First-principles data

[DFT-PBEsol] tetragonal TlInSe2 (I4/mcm): calculated VBM–CBM gap = 0.39 eV; vs expt.: band gap 1.21 eV (single crystal, indirect)
[DFT-r2SCAN] Sr2PbO4-type cadmium stannate: calculated VBM–CBM gap = 1.13 eV
[HSEsol] scheelite-type strontium molybdate (I41/a, tetragonal): calculated VBM–CBM gap = 5.39 eV
[G0W0 from r2SCAN] VOCl (Pmmn), on the r2SCAN+U+rVV10 structure: calculated VBM–CBM gap = 2.19 eV; vs expt.: band gap 2.0 eV
[HSE06+D3] BaLa2ZnO5 (I4/mcm, tetragonal): calculated VBM–CBM gap = 4.62 eV; vs expt.: optical gap 4.7 eV (roughly, from a Tauc plot for an indirect gap, at an unstated temperature, by diffuse reflectance, on a powder)
[TASK] half-Heusler YNiSb, at the r2SCAN geometry: calculated VBM–CBM gap = 0.53 eV
[DD-RSH-CAM with spin-orbit coupling] thallium selenoiodide (P4/mnc, tetragonal), lattice parameters and atomic positions from r2SCAN+rVV10: calculated VBM–CBM gap = 1.89 eV; vs expt.: band gap 1.86 eV
[PBE0] zinc-blende aluminum arsenide (F-43m, cubic): calculated VBM–CBM gap = 2.75 eV; vs expt.: band gap 2.15 eV (zinc blende, 300 K, indirect)
[r2SCAN0] cadmium tetraphosphide (P21/c, monoclinic): calculated VBM–CBM gap = 1.76 eV; vs expt.: band gap 1.15 eV (monoclinic, polycrystal, thermal gap from electrical measurements, resistivity and Hall constant)
[LC-ωPBE] thorium oxysulfide (P4/nmm, tetragonal), at the r2SCAN geometry: calculated VBM–CBM gap = 6.77 eV; vs expt.: optical gap 2.22 eV (at an unstated temperature, by optical absorption, on a single crystal)
[DFT-HSE06] LiYbW2O8 (P2/c, monoclinic): calculated VBM–CBM gap = 4.52 eV
[DFT-PBEsol] sodium oxide (Fm-3m, cubic): calculated VBM–CBM gap = 1.97 eV
[B3LYP] neodymium orthoferrite perovskite (remark: 4f levels left out): calculated VBM–CBM gap = 3.53 eV; vs expt.: optical gap 2.06 eV (orthorhombic)
[r2SCANh] Na2Be4(B2O5)(BO3)2 (P1): calculated VBM–CBM gap = 6.57 eV
[QSGW] monoclinic GaTe (C2/m), on the r2SCAN+rVV10 structure: calculated VBM–CBM gap = 2.21 eV; vs expt.: band gap 1.8 eV (monoclinic, direct)
[r2SCAN0] Cu3SbSe4 (I-42m, tetragonal): calculated VBM–CBM gap = 1.13 eV; vs expt.: band gap 0.31 eV
[r2SCAN with spin-orbit coupling] Sr-åkermanite (strontium magnesium disilicate), at the r2SCAN geometry: calculated VBM–CBM gap = 5.26 eV; vs expt.: optical gap 7.0 eV (roughly, between 10 K and room temperature, from the excitation spectra of Eu²⁺)
[r2SCAN's gap plus its shift to 300 K, by PBEsol's harmonic phonons, and in part a learned potential's expansion of a structure that it relaxed and DFT didn't] Sr2CdGe2OS6 (P-421m, tetragonal), at the r2SCAN geometry: calculated VBM–CBM gap = 2.44 eV; vs expt.: band gap 3.13 eV (powder, 295 K, diffuse reflectance)
[G0W0 from HSE06] Ag3CuS2 (I41/amd), on the r2SCAN structure: calculated VBM–CBM gap = 1.16 eV; vs expt.: band gap 1.05 eV (room-temperature tetragonal, powder, 300 K, diffuse reflectance)
[G0W0 from HSE06 with spin-orbit coupling] VMoO5 (P4/n), on the r2SCAN+U+rVV10 structure: calculated VBM–CBM gap = 3.62 eV; vs expt.: optical gap 0.9 eV (direct allowed plot, lower of two edges, photoacoustic spectroscopy)
[HSEsol] terbium vanadate (I41/amd, tetragonal) (remark: 4f levels left out): calculated VBM–CBM gap = 4.58 eV
[r2SCANh] MgAl2O4 spinel (Fd-3m): calculated VBM–CBM gap = 7.16 eV
[G0W0 from r2SCAN, plus r2SCAN's shift by spin-orbit coupling] RbSb (P212121, orthorhombic), lattice parameters and atomic positions from r2SCAN+rVV10: calculated VBM–CBM gap = 1.41 eV; vs expt.: band gap 0.88 eV
[B3LYP] iridium triantimonide (Im-3, cubic), at the r2SCAN geometry: calculated VBM–CBM gap = 0.87 eV